Formula & Space group & System & Method & Result & experimental value \\
\hline
ZrAs & Cmcm, orthorhombic & - & PBE & enthalpy of formation -0.94 eV per atom & - \\
FeOF & Pmn2$_{1}$, orthorhombic & - & r²SCAN+rVV10 & magnetic moment per atom 0.00 μ_B/atom & - \\
MgAuGa & F$\bar{4}$3m, cubic & - & r2SCAN & volume 19.8 A^3/atom & MgAuGa (P-62m): volume 17.62 Å³/atom (296 K, diffraction) \\
CrRhPt2 & P4/mmm & - & r2SCAN & volume 14.3 A^3/atom & - \\
Cd$_{2}$AuScTe$_{4}$ & R$\bar{3}$m, rhombohedral & - & HSE06 & computed band gap 1.59 eV & - \\
RbScSiO$_{4}$ & I$\bar{4}$, tetragonal & compare: mixture & PBEsol against the same mixture & PBEsol decomposition energy ΔE$_{decomp}$ (compound minus competing-phase mixture) 27 meV/atom & - \\
K2CrCl4 & P21/c & - & r2SCAN & enthalpy of formation -1.90 eV per atom & K2CrCl4 (phase not stated): formation enthalpy -303.6 kcal/mol \\
NaLiLu2Te4 & R-3m & - & r²SCAN+rVV10 & magnetic moment per atom 0.00 μ_B/atom & - \\
K$_{2}$AgVS$_{4}$ & Fddd, orthorhombic & - & r²SCAN+rVV10 & volume 25.3 A^3/atom & volume 26.18 Å³/atom (diffraction) \\
TiCo$_{4}$P & R3m, rhombohedral & - & PBE & largest atom-resolved magnetic moment 1.58 μ_B; spontaneous magnetization 0.49 T; magnitude of the spin polarisation of the Fermi-level density of states 41 %; FM stabilisation energy against the most favourable competing order 25 meV per magnetic atom & - \\
ScTiPt2In & P42/mnm & - & r2SCAN & enthalpy of formation -1.00 eV per atom & - \\
Tl2HfBr6 & Fm-3m & - & PBE & enthalpy of formation -1.20 eV per atom & - \\